* rhombohedral KBr [R3m]: LDA cell volume per atom 32.7 Å³/atom; vs observed: KBr (Fm-3m): volume 35.69 Å³/atom (diffraction)
* PdNi2Ge2 [P1], Au substituting for Pd (12-fold site), 1 in 6: WC electronic DOS in a window of about ±0.4 eV centered on the Fermi energy 0.444 states/eV per atom
* orthorhombic ZnCu2Sr2 (100) [Immm], 8.5 Å film: GGA-PBEsol WF 2.71 eV
* Ba2SrAu3O6 [C2/m]: LDA electronic DOS in a window of about ±0.4 eV centered on the Fermi energy 1.097 states/eV per atom
* Pb2Sn2SeTe3 [C2/m], (010) surface, 4.4 Å film: r²SCAN surface energy γ 0.18 J m-2
* tetragonal GaZn2LiSe4 [I-42m], Ti at the Ga position, 1 in 4: HSE computed occupied-unoccupied gap 1.971 eV, net magnetic moment of the simulation cell (spin only) 1 μ_B, largest single-site spin moment (m_max) 0.882 μ_B
* rhombohedral PdRuSi4 [R-3m], neutral Ru-on-Pd antisite, 24-atom cell: OFR2 electronic DOS in a window of about ±0.4 eV centered on the Fermi energy 0.464 states/eV per atom
* monoclinic ZnHf4N2 [P2_1/m], neutral H in an interstitial position, 28-atom cell, from the pure elements: MS-PBEl (remark: doubtful: it includes the strain energy of another functional's geometry) defect formation energy -0.51 eV